DFT results

1. CdSnO3 [R32]: DFT (PBEsol) length of lattice vector a 5.581 Å, unit-cell parameter c 14.42 Å
2. Ag1 Au1 [R-3m]: DFT (PBE) length of lattice vector a 2.943 Å, unit-cell parameter c 14.27 Å
3. In [Fm-3m]: DFT (PBE) length of lattice vector a 4.766 Å, mass density 7.043 g/cc, average nearest-neighbor distance 3.370 Å, minimum distance between any two atoms 3.370 Å [measured: In (tetragonal, I4/mmm): density = 7.286 g/cm³ (calculated from X-ray cell)]
4. As1 Ga6 Sb5 [Cm], Sn at the Ga position (Sn(Ga)) (site 4 of 6), 1 in 18: DFT (PBEsol) length of lattice vector a 14.22 Å, unit-cell parameter b 4.311 Å, unit-cell parameter c 12.14 Å, average nearest-neighbor distance at the 4-coordinate dopant site 2.821 Å, relative change in mean atomic volume 1.795 %
5. β-V2O5: PBE+D3(BJ) length of lattice vector a 6.308 Å, unit-cell parameter b 3.559 Å, unit-cell parameter c 7.226 Å [measured: a = 7.114 Å (beta, monoclinic high-pressure polymorph, powder, crystal structure data from earlier work, on the paper's own axes)]
6. C2 Ta1 V1 [R-3m]: DFT (PBE) length of lattice vector a 3.076 Å, unit-cell parameter c 14.88 Å, mass density 10.46 g/cc, average nearest-neighbor distance 2.149 Å, minimum distance between any two atoms 2.132 Å
7. Ag1 Pt1 Ru2 [P3m1], Au at the Ru position (Au(Ru)) (site 5 of 6), 16.7% Au: DFT (r2SCAN) length of lattice vector a 2.756 Å, unit-cell parameter c 27.77 Å, average nearest-neighbor distance at the 12-coordinate dopant site 2.842 Å, relative change in mean atomic volume 2.440 %
8. Ga1 In1 Se1 Te1 [R3m], Sb at the Te position (Sb(Te)), 1 in 7: r2SCAN+D3(BJ) length of lattice vector a 4.070 Å, unit-cell parameter c 24.79 Å, average nearest-neighbor distance at the 3-coordinate dopant site 2.609 Å, relative change in mean atomic volume -1.036 %